Crystal	Symmetry	Case	lab value	Functional	Remark	Result
ZnCd₅SSe₅	Pm	under uniaxial strain of +3.6% in the [010] direction	-	SevenNet-l3i5 (machine-learned potential)	-	strain-induced change in total energy 4.621 meV/atom; σ (uniaxial, tension positive) 1.446 GPa
SnSi4Ge5	I-4m2	-1.2% biaxial strain in the (001) plane	-	GFN1-xTB (tight binding)	-	volume 23.7 Å³ per atom
Cd₂TeSe	P4̄m2	biaxial ε∥ = -3%, (001) plane	-	CHGNet 0.3.0 (machine-learned potential)	-	lowest optical-branch frequency at the BZ center (negative for an imaginary mode) 19.76 cm^-1
Co₃Ti₃Ge₂Si	P6̄	-	-	r2SCAN meta-GGA	-	ΔEf -0.62 eV/atom
Ba₃Eu₃C₂Bi₂	P6₃/mmc	-	-	PBE+U	-	volume 32.5 Å³ per atom
GaAl3O6	Cm	-	-	r2SCAN meta-GGA	doubtful: it includes the strain energy of another functional's geometry	ΔEf -2.81 eV/atom
TiVO4	Cmmm	+2.4% biaxial strain in the (100) plane	-	DFT-LDA	-	magnetic moment 0.17 Bohr magnetons per atom
YLaO₃	P3m1	under uniaxial strain of +1.2% in the [11̄00] direction	-	DFT (PBE)	-	strain-induced change in total energy 0.172 meV/atom; σ (uniaxial, tension positive) 0.336 GPa
corundum-type In₂O₃	-	biaxial ε∥ = -1.6%, (0001) plane	unstrained In2O3 (Ia-3): electronic permittivity 4.5, refractive index 1.95 (at 1250 nm)	DFT (PBEsol)	doubtful	average high-frequency dielectric constant 4.955; static refractive index n(0) averaged over directions 2.226
CuLiS	P6₃/mmc	biaxial ε∥ = +2%, (0001) plane	-	PBE+D3	-	conduction-band effective mass 0.17 m_0
NbTaC₂	P4/mmm	-	-	revTPSS	-	ΔEf -0.73 eV/atom
MgBa2TeO6	Fm-3m	-	-	DFT (PBEsol)	-	conduction-band effective mass 0.34 m_0
SnInAg₅Sb	Pmm2	biaxial ε∥ = +1.5%, (001) plane	-	DFT (PBEsol)	-	c 5.076 angstrom; calculated density 9.497 g/cm^3; nearest-neighbor distance averaged over all atoms 2.897 angstrom; minimum first-shell coordination distance d_min of Sn 2.906 angstrom; out-of-plane strain normal to (001) -1.992 %
V₂PbBaSe₆	P6̄m2	4 GPa	-	DFT (PBE)	-	unit-cell parameter a 6.814 angstrom; c 5.672 angstrom; calculated density 6.700 g/cm^3; nearest-neighbor distance averaged over all atoms 2.667 angstrom; minimum first-shell coordination distance d_min of V 2.476 angstrom; maximum distance from V to its first-shell neighbors 2.494 angstrom
YCu2Lu	Fm-3m	-	-	DFT (PBE)	-	calculated Eg 0.00 eV
PbTiCa₂O₆	P4/mmm	-	-	DFT (PBE)	-	volume 13.5 Å³ per atom
Tb2Ni12As7	P-6	-	-	DFT (PBE)	-	unit-cell parameter a 9.347 angstrom; c 3.843 angstrom
MoNbCN	R3m	biaxially strained by -3% in the (0001) plane, cell otherwise fixed	-	DFT (PBE)	-	nearest-neighbor distance averaged over all atoms 2.109 angstrom; minimum first-shell coordination distance d_min of N 2.173 angstrom; maximum distance from N to its first-shell neighbors 2.323 angstrom
MoW₃Se₈	Pmm2	1.5 GPa	-	PBE+D3(BJ)	-	unit-cell parameter a 3.264 angstrom; unit-cell parameter b 12.56 angstrom; c 5.654 angstrom; calculated density 9.163 g/cm^3; nearest-neighbor distance averaged over all atoms 2.528 angstrom; minimum first-shell coordination distance d_min of Se 2.524 angstrom
SnGeO₄	P2₁/c	biaxial ε∥ = +1%, (001) plane	-	MACE-MPA-0 (machine-learned potential)	-	strain-induced change in total energy 2.102 meV/atom; direction-averaged in-plane stress σip (positive for tension) 2.978 GPa
PtFe₆Mn	Cmmm	4.5 GPa	-	DFT (PBEsol)	-	magnetic moment 2.04 Bohr magnetons per atom
ZrPt3Si3Ge	Pm	at 12 GPa	-	DFT (PBEsol)	-	volume 14.7 Å³ per atom
Mn₃O₄	Fdd2	-	-	DFT (PBEsol)	-	maximum distance from Mn to its first-shell neighbors 1.991 angstrom
ZrHfO₄	Pmmn	+3% [010] uniaxial strain, lateral dimensions fixed	-	DFT (PBEsol)	-	strain-induced change in total energy 11.46 meV/atom; σ (uniaxial, tension positive) 10.68 GPa
LiAsF6	R-3	-2% uniaxial strain along [11-20]	-	DFT (PBEsol)	-	low-frequency dielectric constant 5.6
ZnSrSi₂O₆	C2/c	-	-	DFT (PBEsol)	-	conduction-band effective mass 0.39 m_0
CsO	Immm	-1% biaxial strain in the (100) plane	-	DFT (PBEsol)	-	low-frequency dielectric constant 7.6
MgZnO2	P-4m2	+1.2% biaxial strain in the (001) plane	MgZnO2 (alloy, P63mc): band gap 4.5 eV (film)	optB88-vdW	-	calculated direct gap Eg,dir 2.058 eV
CuAu-ordered GaAlAs2	P-4m2	+2% uniaxial strain along [001]	-	r2SCAN meta-GGA	without LO-TO splitting	highest optical phonon frequency at Γ 373 cm^-1
NbInC₂	P6₃mc	-	-	DFT (PBEsol)	-	mh* (harmonic average over directions) 0.656 m_0
Al7As4Sb3	R3m	+0.5% biaxial strain in the (0001) plane	-	DFT (PBE)	-	volume 26.5 Å³ per atom
Al4P2AsSb	Pmm2	-	-	CHGNet 0.3.0+D3(BJ) (machine-learned potential)	without LO-TO splitting	highest optical phonon frequency at Γ 378 cm^-1